DFT results

With vdW-DF3-opt2, we obtain for Sc4CoNi3 (space group Pmm2) a calculated band-gap energy of 0.00 eV.
With mBEEF, we obtain for La3In2Ga (space group P-3m1) (-0.8% biaxial strain in the (11-20) plane) a N(E) within ~0.2 eV of EF of 0.528 states/eV per atom.
With SOGGA, we obtain for C8H6O4S2W (space group P-1) (at 2 GPa) an effective mass of electrons of 2.89 m_e.
Calculations on CuPo (space group F-43m) with PET-MAD-S 1.6 (machine-learned potential) yield a bulk modulus of 61 GPa.
Calculations on Sc4FeZnAlGa (space group R3m) with PET-OMat-S (machine-learned potential) yield a bulk modulus of 73 GPa.
With DFT-r2SCAN, we obtain for In2CuCrS4 (space group Amm2) a formation energy from the elements of -0.62 eV atom⁻¹.
Calculations on AuIn2 (space group Fm-3m) (+1.5% biaxial strain in the (110) plane) with TM yield a calculated band-gap energy of 0.00 eV. As measured, unstrained AuIn2 (Fm-3m) has a band gap of 0 eV (a metal, no gap).
With SOGGA, we obtain for Ba2Ca2SbBiS (space group I4mm) a mean atomic volume of 34.4 Å³/atom.